DFT results

Q: What does PBE give for a sheet of Hf2S2SeTe (-1.2% biaxial strain in its plane) (remark: doubtful)?
A: The density of states within about 0.2 eV of the Fermi level is 0.138 states/eV per atom.

Q: What does PBE+U give for the europium neodymium selenide EuNd2Se4 [I-42d]?
A: The volume is 26.3 Å³/atom.

Q: What does PBE+D3(BJ) give for GaBPSb [R3m]?
A: The volume is 19.0 Å³/atom.

Q: What does GLLB-SC give for Ga3P2As [Cc] (-2% (001) biaxial strain)?
A: The calculated smallest direct gap is 2.501 eV.

Task: estimate the PBE result for BAl3N2P2 [Pm].
Answer: calculated smallest direct gap 0.752 eV

Q: What does PBE give for the tin zirconium oxide SnZrO3 [R3m]?
A: The calculated band gap is 2.76 eV.

Q: What does PBE+D3(BJ) give for InBNAs [R3m]?
A: The energy of formation is -0.10 eV/atom.

Q: What does rSCAN give for Mg2AgGe [F-43m]?
A: The volume is 19.1 Å³/atom.

Task: estimate the HSE06@PBE result for ordered CdSe0.5Te0.5 [R3m].
Answer: calculated band gap 0.91 eV

Task: estimate the PET-OMAD-S (machine-learned potential) result for the hafnium niobium molybdenum nitride Hf2NbMoN4 [P-6m2] (-0.5% (0001) biaxial strain).
Answer: volume 10.6 Å³/atom

Task: estimate the r2SCAN result for Na2VO3F [Pnma].
Answer: largest spin moment on one atom 0.000 μB

Q: What does vdW-DF2 give for YTaO4 [I-4m2] (on the lattice of ScTaO4)?
A: The calculated smallest direct gap is 3.066 eV.
Experiment gives unstrained YTaO4 (C2/c) a band gap of 5.0 eV (transmittance).

Task: estimate the SevenNet-0 (machine-learned potential) result for lutetium orthotantalate [Cmmm] (remark: without LO-TO splitting).
Answer: top optical phonon 768 cm-1

Q: What does PBEsol give for L12 Ni3Pd?
A: The lowest optical phonon at the zone centre (negative if imaginary) is 170.7 cm⁻¹.

Task: estimate the PBE+D3(BJ) result for SnSeTe [P63mc] (at 1 GPa).
Answer: change in volume -1.898 %

Q: What does LDA give for Ga2TeSe [R3m]?
A: The calculated band gap is 0.19 eV.
When GaTe0.5Se0.5 (alloy, monoclinic, C2/m) is measured, the band gap is 1.8 eV (nanostructure, photoluminescence).

Q: What does GFN1-xTB (tight binding) give for SnSi6Ge7 [C2]?
A: The calculated band gap is 0.40 eV.

Task: estimate the r2SCAN result for the lead titanium nitride PbTiN2 [P4/nmm] (-2.4% (100) biaxial strain).
Answer: lattice constant c 7.444 Å, density 8.354 g/cm³, mean distance to the nearest neighbour 2.025 Å, shortest distance from Pb to its first shell of neighbours 2.354 Å, longest distance from Pb to its first shell of neighbours 2.354 Å and strain normal to the (100) plane 2.420 %

Q: What does PBEsol give for elemental selenium [P3121]?
A: The shear modulus (Hill average) is 19.63 GPa, the Young's modulus (Hill average) is 48.06 GPa, the elastic constant C11 is 36.97 GPa, the elastic constant C12 is 10.41 GPa and the elastic constant C13 is 28.62 GPa.
As measured, it has a shear modulus of 9 GPa, a Young's modulus of 23.4 GPa (hexagonal, isotropic average of single-crystal elastic constants, ultrasonics), a C11 of 18.7 GPa (hexagonal, single crystal, 300 K), a C12 of 6.6 GPa (at room temperature, on a single crystal) and a C13 of 26.2 GPa (hexagonal, single crystal, 300 K).

Q: What does LDA give for TiF2Cl2 [Cmmm] (+0.5% (010) biaxial strain) (remark: doubtful)?
A: The hole mass (harmonic mean over directions) is 1.432 m_e.

Q: What does SevenNet-l3i5 (machine-learned potential) give for ordered In0.75Ga0.25N [P3m1]?
A: The elastic constant C44 is 48.77 GPa, the Poisson's ratio (Hill average) is 0.317, the Vickers hardness (empirical estimate) is 8.376 GPa, the longitudinal speed of sound in a polycrystal is 5.646 km/s, the transverse speed of sound in a polycrystal is 2.921 km/s and the elastic Debye temperature is 394.6 K.

Q: What does PET-OMat-S (machine-learned potential) give for Pb2ZrTiO6 [P4mm] (-1.5% biaxial strain in the (001) plane)?
A: The volume is 14.4 Å³/atom.

Task: estimate the PBE result for MgMnTe2 [P-4m2].
Answer: volume 32.6 Å³/atom

Task: estimate the PBEsol result for the lanthanum scandium sulfide LaScS3 [Pnma] (-0.75% (010) biaxial strain).
Answer: longest distance from La to its first shell of neighbours 3.307 Å and strain normal to the (010) plane 0.612 %